[HSE06] Y3PtNi2 (P4/mmm): elastic tensor component C33 = 168.5 GPa, elastic tensor component C44 = 31.55 GPa, Poisson's ratio (Voigt–Reuss–Hill average) = 0.317, polycrystalline longitudinal sound velocity = 4.275 km s⁻¹, transverse acoustic velocity vT in polycrystalline form = 2.214 km s⁻¹, Debye temperature (elastic) = 272.1 K
[vdW-DF-cx] KTlSn2Br6 (R3) (remark: doubtful: it relaxed to a cell whose proportions differ from the given one's by over 8%): average volume per atom = 36.4 Å^3/atom
[rVV10] NbPt2Se3Te3 (P3m1): minimum optical phonon frequency ω_min at the Γ point (imaginary modes negative) = 22.64 1/cm
[r²SCAN] Hf3ZrC4 (P-6m2): resistivity ρ at 300 K = 16.6 μΩ cm
[HSE12s] δ′-Ti2N (I41/amd): minimum optical phonon frequency ω_min at the Γ point (imaginary modes negative) = 231.9 1/cm
[PBEsol] Sc2LaNi (P4mm) (remark: without LO-TO splitting): highest optical phonon frequency at Γ = 213 1/cm
[PBEsol] Zn2SSe (R3m): average volume per atom = 20.8 Å^3/atom
[HSE06] KGaC2O6 (R-3): calculated minimum direct band gap = 6.657 eV
[r2SCAN+rVV10] Ag2HfBr2Cl4 (C2/m): formation enthalpy = -1.42 eV per atom
[SevenNet-l3i5 (machine-learned potential)] Au3Ag2 (C2/m): compression modulus = 117 GPa
[r²SCAN] Ga2Al4Sb3As3 (Pmm2): average volume per atom = 26.0 Å^3/atom
[LDA] zinc-blende ZnTe: average volume per atom = 27.1 Å^3/atom; vs experiment: volume 28.08 Å³/atom (diffraction)